Calculated properties

Calculations on CdHgS2 (space group P3m1) (at 2 GPa) with PBEsol (remark: doubtful) yield a directionally averaged lattice thermal conductivity κL at 300 K of 1.319 W/(m·K), a lattice thermal conductivity perpendicular to the c axis at 300 K of 1.475 W/(m·K), a c-axis lattice thermal conductivity at 300 K of 1.006 W/(m·K) and an average lattice thermal conductivity of the isotopically pure crystal at 300 K of 1.331 W/(m·K). Calculations on Ti₂CuGa (space group #123) (on the lattice of Ti2CuAl) with PBE yield a calculated bandgap energy of 0.00 eV. Calculations on Sn3Si5 (space group P-4m2) with LDA yield a bulk modulus B of 71 GPa. With MACE-MPA-0 (machine-learned potential), we obtain for LiCd₂P₂ (space group #139) (remark: doubtful: the cell is unstable against strain in DFT) an elastic constant C11 of 75.99 GPa, an elastic constant C12 of 39.76 GPa, an elastic constant C13 of 45.76 GPa, an elastic constant C33 of 86.55 GPa and an elastic constant C44 of -19.66 GPa. With PBE, we obtain for β-LiAg (space group #221) a density of electronic states g(E) within roughly 0.2 eV on either side of the Fermi level of 0.291 states/eV per atom, an arithmetic mean of the Voigt and Reuss shear moduli of 14.23 GPa, a VRH Young's modulus of 38.34 GPa, an elastic constant C11 of 47.62 GPa, an elastic constant C12 of 39.03 GPa and an elastic constant C44 of 29.84 GPa. Calculations on PtCuAl₄ (space group #97) with PBEsol yield a ΔHf of -0.46 eV per atom. Calculations on rocksalt MgO (at 3 GPa) with HSE06@PBE yield a calculated bandgap energy of 6.66 eV. In experiments on MgO (Fm-3m) at ambient pressure, the band gap is 7.6 eV. Calculations on TiWAlC (space group #186) with r2SCAN yield a softest optical mode frequency at q = 0 (negative if unstable) of 71.60 cm-1, a phonon-induced electrical resistivity parallel to the basal plane at 300 K of 19.43 μΩ·cm, a phonon contribution to the c-axis resistivity at 300 K of 90.34 μΩ·cm, a λe-ph of 0.423 and a mean free path le of conduction electrons at 300 K of 6.410 nm. With PBEsol, we obtain for Nb₂CN (space group #123) a ρ of 8.187 g/cc, an average nearest-neighbor distance of 2.205 Å, an a-axis length of 3.118 Å, a c lattice constant of 4.420 Å and a mean Nb-site bond distance (CN = 6) of 2.206 Å. Calculations on Ta₂Be (space group #140) with PET-OMAD-S (machine-learned potential) yield a volume per atom of 14.5 Å³/atom. With EAM (force field), we obtain for fluorite-type AuAl₂ a volume per atom of 19.9 Å³/atom. In experiments on it, the volume is 18.00 Å³/atom (diffraction). Calculations on Ga₂PAs (space group #166) with PBEsol yield a volume per atom of 17.5 Å³/atom. With PBEsol, we obtain for ScAg₂ (space group #139) a volume per atom of 18.0 Å³/atom. Calculations on fluorite-type SrCl₂ (space group #225) with PET-OMAD-S (machine-learned potential) yield a polycrystalline longitudinal sound velocity of 4.183 km s⁻¹, a speed of sound (shear waves, polycrystal) of 2.131 km s⁻¹ and a θD from elastic constants of 235.6 K. Experiment gives it a longitudinal speed of sound of 4.122 km/s (fluorite), a transverse speed of sound of 2.25 km/s (195 K, orientational average) and a Debye temperature of 238.4 K (fluorite, 300 K, from elastic constants, Hill average from single-crystal constants). Calculations on Be₂C (space group #225) (-0.8% biaxial strain in the (001) plane) with PET-OMAD-S (machine-learned potential) yield a volume per atom of 6.6 Å³/atom. When unstrained Be2C (Fm-3m) is measured, the volume is 6.77 Å³/atom (diffraction). With LDA, we obtain for fcc Cu a bulk modulus B of 199 GPa. As measured, it has a bulk modulus of 140 GPa (fcc). With PBEsol, we obtain for AlSb (space group #216) (+1.5% biaxial strain in the (110) plane) a ρ of 4.150 g/cc, an average nearest-neighbor distance of 2.675 Å, a shortest Al nearest-neighbour distance of 2.675 Å, a longest Al bond length in the first coordination shell of 2.693 Å and a (110) out-of-plane strain of -0.926 %. As measured, unstrained AlSb (zincblende, F-43m) has a density of 4.25 g/cm³. Calculations on CsCl-type RbI (space group #221) with r2SCAN+D3(BJ) yield a volume per atom of 42.1 Å³/atom. Experimentally, RbI (Fm-3m) has a volume of 49.47 Å³/atom (diffraction). Calculations on TaNb (space group #221) with r2SCAN yield a ΔHf of 0.01 eV per atom. Calculations on NaCl-type CaSe with HSE06@PBE yield a calculated bandgap energy of 3.07 eV. Experiment gives CaSe (Fm-3m) a band gap of 3.85 eV. With SevenNet-0 (machine-learned potential), we obtain for AlZrC2 (space group R-3m) an arithmetic mean of the Voigt and Reuss shear moduli of 107.1 GPa, a VRH Young's modulus of 270.0 GPa, an elastic constant C11 of 421.8 GPa, an elastic constant C12 of 159.7 GPa, an elastic constant C13 of 86.44 GPa and an elastic constant C33 of 257.8 GPa. With PBEsol, we obtain for Al₃P₂N (space group #36) a calculated bandgap energy of 1.80 eV. Calculations on O3-NaRhO2 (space group R-3m) (+2% biaxial strain in the (0001) plane) with PET-MAD-S 1.6 (machine-learned potential) yield a strain energy of 6.691 meV per atom and a mean in-plane normal stress in the tension-positive convention of 4.966 GPa. Calculations on rocksalt CsBr (space group #225) with PBE yield a bulk modulus B of 10 GPa. In experiments on CsBr (Pm-3m), the bulk modulus is 15.6 GPa (adiabatic). With PET-OMAD-S (machine-learned potential), we obtain for Li₂AgAl (space group #216) a polycrystalline longitudinal sound velocity of 4.644 km s⁻¹, a speed of sound (shear waves, polycrystal) of 2.554 km s⁻¹ and a θD from elastic constants of 342.8 K. With HSE06@PBE, we obtain for YGaN2 (space group P-4m2) a calculated bandgap energy of 1.57 eV. Calculations on AlB2-type YB₂ (at 12 GPa) with PBEsol yield a bulk modulus B of 215 GPa. With PET-OMAD-S (machine-learned potential), we obtain for B₃Sb₂As (space group #44) an arithmetic mean of the Voigt and Reuss shear moduli of 76.09 GPa, a VRH Young's modulus of 184.8 GPa, a maximum zone-centre vibrational frequency of the computational cell of 651.9 cm-1, a formation energy referenced to the F4̄3m phases of BAs and BSb of 31.55 meV per atom, a Poisson's ratio from the Hill-averaged bulk and shear moduli of 0.215 and a polycrystalline longitudinal sound velocity of 5.933 km s⁻¹. With PBEsol, we obtain for NaAg2 (space group Fd-3m) (+1.5% biaxial strain in the (001) plane, other dimensions held) an average nearest-neighbor distance of 2.953 Å, a shortest Na nearest-neighbour distance of 3.264 Å and a longest Na bond length in the first coordination shell of 3.434 Å. With PET-OMAD-S (machine-learned potential), we obtain for LiYTe₂ (space group #166) (remark: without LO-TO splitting) a highest Γ-point phonon frequency of 228 cm-1. With PBEsol, we obtain for hcp Li (space group #194) a product of resistivity and electron mean free path in the ab plane of 9.501 10⁻¹⁶ Ω m² and a ρλ along the c-axis of 10.01 10⁻¹⁶ Ω m². Calculations on rock-salt PbSe (space group Fm-3m) (+1.5% uniaxial strain along [001]) with PBEsol yield a calculated bandgap energy of 0.20 eV. Measurements on unstrained PbSe (Fm-3m) find a band gap of 0.28 eV (300 K).